Within PET-MAD-S 1.6 (machine-learned potential), tetragonal ordered Sn0.25Ge0.75S2 [No. 81] is found to have an E_f of -0.4 eV/atom.

Hf2InC MAX phase [P63/mmc] was studied in vdW-DF-cx, where its calculated bandgap equals 0.0 eV. In the lab, Hf2InC (P63/mmc) shows a band gap of 0 eV (211 MAX phase, a metal, no gap).

triclinic MnC2N2S2 [No. 2] was studied in r2SCAN+rVV10, where its largest atomic spin magnetic moment equals 4.150 μB. As measured, MnC2N2S2 (C2/m) has an ordered moment of 4.02 μB (for Mn, 1.5 K, neutron powder diffraction).

monoclinic CdAsO2Cl [No. 11] was studied in r2SCAN, where its E_f equals -1.3 eV/atom.

Within r2SCAN, tetragonal HgIn2LaSi [No. 107] is found to have a V/N of 25 Å³/atom.

Within PBEsol, hexagonal AlRhRu4 [No. 187] is found to have an elastic modulus C33 of 545.3 GPa, an elastic modulus C44 of 134.1 GPa, a Drude ħω_p (rms average over x, y and z) of 5.646 eV, an intraband plasma frequency ωp (E ∥ ab) of 6.571 eV, a Drude plasma energy ħω_p along the c axis of 3.047 eV and a ρ0λ averaged over transport directions of 6.797 10⁻¹⁶ Ω m².

Within optB88-vdW, CaHf2Pt3 [P4/mmm] is found to have a V/N of 20 Å³/atom.

Within r2SCAN, tetragonal Li2KSbSe4 [No. 121] is found to have a harmonic mean of the directional hole effective masses of 1.538 m_0.

Within PET-MAD-S 1.6 (machine-learned potential), orthorhombic ordered Ga0.2Al0.8P0.4As0.6 [No. 44] is found to have a lowest optical-branch frequency at the BZ center (negative for an imaginary mode) of 72.79 cm⁻¹.

Within PBEsol, rhombohedral ordered Cd0.8Zn0.2S0.8Se0.2 [No. 160] ((0001) biaxial strain, ε = +1.2%) is found to have a lowest optical-branch frequency at the BZ center (negative for an imaginary mode) of 29.36 cm⁻¹.

Within PET-OMat-S (machine-learned potential), trigonal Pt3Ti2ZrSi3 [No. 156] (+2% biaxial (0001) strain at constant perpendicular cell length) is found to have an energy relative to the unstrained structure of 15.55 meV per atom and a mean in-plane stress (negative in compression) of 6.727 GPa.

hexagonal Ga2O3 [No. 194] was studied in HSE06 (remark: doubtful: it includes the strain energy of another functional's geometry), where its E_f equals -1.9 eV/atom. When Ga2O3 (β, monoclinic, C2/m) is measured, the formation enthalpy is -1089.1 kJ/mol.

Within N12, tetragonal Al2CuAsS2 [No. 119] (at the lattice parameters of CuGa2AsS2) is found to have a lowest optical-branch frequency at the BZ center (negative for an imaginary mode) of 76.05 cm⁻¹.

Within r2SCAN, RbGaGeCl6 [P312] is found to have an elastic modulus C11 of 27.94 GPa, an elastic modulus C12 of 25.88 GPa, an elastic modulus C13 of 11.72 GPa, an elastic modulus C33 of 16.89 GPa, an elastic modulus C44 of 7.13 GPa and a max. Γ phonon freq. (computed cell) of 276.5 cm⁻¹.

Within evGW0@r2SCAN, trigonal SnHfS4 [No. 156] ((0001) biaxial strain, ε = +0.75%) is found to have a calculated smallest valence-to-conduction band gap at the same k-point of 2.962 eV.

Within PBEsol+DMFT, rhombohedral CuCo3NiTa [No. 160] is found to have a largest long-lived d-shell local moment in the paramagnetic state of 0.617 μB, a maximum short-time (τ = 0) d-shell moment of 1.528 μB and a m*/m_band of 2.106.

Within PET-MAD-S 1.6 (machine-learned potential), trigonal Zn5HgS5Se [No. 156] is found to have a V/N of 21 Å³/atom.

tetragonal CrNbN [No. 129] (uniaxial [001] strain of -2%) was studied in LDA, where its V/N equals 11 Å³/atom. In the lab, unstrained CrNbN (P4/nmm) shows a volume of 11.36 Å³/atom (diffraction).

Within PBEsol, 9R-BaSiO3 (uniaxial [1-100] strain of -3%) is found to have a V/N of 11 Å³/atom.

Within PBEsol, rhombohedral InBiO3 [No. 161] is found to have a V/N of 14 Å³/atom. In experiments on InBiO3 (Pna21), the volume is 13.99 Å³/atom (diffraction).

monoclinic HgZn4MgSe4Te2 [No. 8] was studied in PBEsol, where its E_f equals -0.6 eV/atom.

hexagonal RuMg3 [No. 194] was studied in MACE-MPA-0 (machine-learned potential), where its elastic modulus C44 equals 29.58 GPa, its isotropic Poisson ratio (VRH) equals 0.330, its longitudinal wave velocity of the polycrystalline aggregate equals 5.173 km s⁻¹, its polycrystalline transverse sound velocity equals 2.604 km s⁻¹ and its Debye temperature from elastic constants equals 334.9 K.

Within PET-OMAD-S (machine-learned potential), hexagonal AlHf2TaB8 [No. 191] is found to have a V/N of 9 Å³/atom.

Within HSE06, rhombohedral TaHf2CN [No. 160] (at the lattice parameters of Hf2ZrCN) is found to have a calculated bandgap of 0.0 eV.

Within r2SCAN, orthorhombic In4AgZn3Zr4 [No. 44] is found to have a V/N of 20 Å³/atom.

Within r2SCAN, cubic SrO [No. 216] (at the lattice parameters of BaO) is found to have a direction-averaged optical dielectric constant of 3.087, a mean long-wavelength refractive index of 1.757 and a ne − no of 0.000. Experiment gives unstrained SrO (rock-salt, Fm-3m) a refractive index of 1.88 (at 535 nm). Experiment gives unstrained SrO (rocksalt, Fm-3m) an electronic permittivity of 3.46.

Within PBEsol, Pb2Hg2SeTe3 [R-3m] is found to have a compression modulus of 52 GPa.

Within PBEsol, monoclinic InAl2 [No. 12] is found to have a longitudinal wave velocity of the polycrystalline aggregate of 3.969 km s⁻¹, a polycrystalline transverse sound velocity of 1.603 km s⁻¹ and a Debye temperature from elastic constants of 200.3 K.

tetragonal RhMoTa2 [No. 123] was studied in r2SCAN+rVV10, where its E_f equals -0.4 eV/atom.

rhombohedral ordered Sc0.5In0.25Al0.25N [No. 166] (+1.5% biaxial (0001) strain at constant perpendicular cell length) was studied in LDA, where its calculated smallest valence-to-conduction band gap at the same k-point equals 2.043 eV.

Within LDA, trigonal InRaO6I [No. 149] (remark: doubtful: it includes the strain energy of another functional's geometry) is found to have an E_f of -1.8 eV/atom.

PtSSe [C2/m] (+1.2% biaxial strain in the (100) plane) was studied in rVV10, where its V/N equals 22 Å³/atom.